Calculated properties

DFT-PBEsol predicts that Zr4BiAs3Se4 in Cm has a cell volume per atom of 20.9 Å^3/atom.
vdW-DF-C09 gives Ca₄Sr₂TeSe₅ in #5 a cell volume per atom of 27.9 Å^3/atom.
r²SCAN+rVV10 gives Ba4Li3AgAs4 in Imm2 an E_form of -1.13 eV per atom.
TM gives WVTi₂N₂ in #99 (constrained to the Ti₂TaWN₂ lattice) a calculated band-gap energy of 0.00 eV.
DFT (LDA) predicts that ordered Zn₀.₅Cd₀.₅At₂ in #17 (applied [010]–[001] shear of +1.8%) (remark: doubtful: it relaxed to a cell whose proportions differ from the given one's by over 8%) has a strain energy per atom of 0.431 meV/atom and a τ of 0.194 GPa.
DFT-PBEsol gives α-CdSO₄ in #31 (4 GPa) a cell volume per atom of 11.6 Å^3/atom. As measured, CdSO4 (Pmn21) at ambient pressure has a volume of 12.12 Å³/atom (diffraction).
DFT-PBEsol gives Sc4NbTe4 in C2/m (on the lattice of Sc4SbTe4) a min. optical phonon freq. at Γ (imag. as negative) of 40.28 cm^-1.
DFT-PBEsol predicts that Ga₂In₄P₃As₃ in #156 has a Voigt–Reuss–Hill shear modulus of 31.96 GPa, an isotropic Young's modulus in the Voigt–Reuss–Hill (VRH) scheme of 82.13 GPa, a C11 of 110.8 GPa, a C12 of 42.76 GPa, a C13 of 35.51 GPa and a C33 of 124.2 GPa.
HSE06+D3(BJ) predicts that VS₂ in #160 (-3.6% [1-100] uniaxial strain) (remark: doubtful) has a calculated band-gap energy of 0.30 eV.
r²SCAN+D3(BJ) predicts that beta-Si3N4 in P63/m (-2.25% uniaxial strain along [11-20], other dimensions held) has an average ε∞ of 3.984 and a long-wavelength refractive index n∞ averaged over polarisation directions of 1.996. Experiment gives unstrained Si3N4 (P63/m) an electronic permittivity of 4. Experiment gives unstrained Si3N4 (β, P63/m) a refractive index of 2.02 (single crystal, at 589 nm, in the basal plane, immersion).
DD-RSH-CAM gives Rb3TlCl4 in I4/mmm (-1.5% biaxial strain in the (100) plane) a calculated band-gap energy of 6.41 eV.
SevenNet-l3i5 (machine-learned potential) predicts that GaAl₃N₂PAs in #8 has a highest Γ-point phonon frequency of the simulation cell of 547.8 cm^-1 and a formation energy referenced to the I-42m phases of Ga₄N₂PAs and Al₄N₂PAs of -16.86 meV/atom.
vdW-DF3-opt1 gives Mg₂BaAs₂ in #12 a calculated band-gap energy of 1.12 eV.
GAM predicts that NiCuGaAl in F-43m (remark: without LO-TO splitting) has an ω_max(Γ) of 303 cm^-1.
TM gives CuSrLiCl₅F in #1 a net magnetization of 0.22 μ_B/atom.
DFT-PBEsol predicts that CdAl4P4Te in R3m (-1% uniaxial strain along [11-20]) has a cell volume per atom of 22.5 Å^3/atom.